First-principles data

1. orthorhombic copper germanate(001) surface in Pmma, No. 51: r2SCAN surface formation energy 0.19 J/m2
2. MgFe$_7$Sc$_{15}$InS$_{32}$ in R3m, No. 160: r2SCAN ΔE$_f$ -1.67 eV atom⁻¹
3. zinc orthovanadate (Zn$_3$V$_2$O$_8$) in P2$_1$/c, No. 14: GW (G0W0@r²SCAN) calculated E$_{gap}$ 5.31 eV [measured: Zn3V2O8 (Cmce): band gap 2.96 eV (powder, UV-vis absorption edge with integrating sphere)]
4. HgCdBe$_2$Se$_4$ in I$\bar{4}$, No. 82: r²SCAN+rVV10 magnetic moment 0.00 μB/atom
5. Th$_2$HfO$_6$ in Immm, No. 71: r²SCAN+rVV10 magnetic moment 0.00 μB/atom
6. La$_4$Ir$_9$B$_2$(0001) surface in P$\bar{3}$m1, No. 164: r²SCAN+rVV10 surface formation energy 2.09 J/m2
7. Hf3BN in P21/m: r2SCAN ΔE$_f$ -1.18 eV atom⁻¹
8. BeGeAs$_2$ in Pna2$_1$, No. 33: r2SCAN D$_{calc}$ 4.86 g cm⁻³, energy relative to competing phases 14 meV per atom, E$_{coh}$ 3.59 eV atom⁻¹
9. ThRu$_2$Si$_2$ in I4/mmm, No. 139: r2SCAN current spin polarization (I$_{maj}$ − I$_{min}$)/(I$_{maj}$ + I$_{min}$) 0.00 %, lowest Drude plasma frequency in any crystal direction 3.59 eV, largest principal plasma frequency 5.92 eV, ρλ 14.3 10⁻¹⁶ Ω m², best-axis resistivity scaling figure of merit ρ$_0$ × λ 9.0 10⁻¹⁶ Ω m², worst-axis ρλ product 20.2 10⁻¹⁶ Ω m²
10. RuRh$_3$P$_3$ in Pnma, No. 62: r2SCAN calculated E$_{gap}$ 0.00 eV
11. VW(013) surface in Imma, No. 74: r2SCAN surface formation energy 3.55 J/m2
12. Mg$_3$Zn$_5$Pt$_4$O$_{16}$(10$\bar{1}$) surface in P2/m, No. 10: r2SCAN (remark: may be polar) surface formation energy 1.62 J/m2
13. Ba$_2$InPaO$_6$(11$\bar{2}$0) surface in R$\bar{3}$, No. 148: r2SCAN surface formation energy 1.09 J/m2
14. ScNi4Ge2 in P42/mnm, (310) surface, no spin: r2SCAN vacuum work function 4.26 eV
15. CuMgInTe$_3$ in Cm, No. 8: r²SCAN+rVV10 D$_{calc}$ 5.22 g cm⁻³, energy relative to competing phases 27 meV per atom, E$_{coh}$ 3.22 eV atom⁻¹
16. ZnMnN$_2$ in P3m1, No. 156, compare: mixture: LDA against the same mixture relaxed again energy above the competing phase assemblage in the local-density approximation 12 meV per atom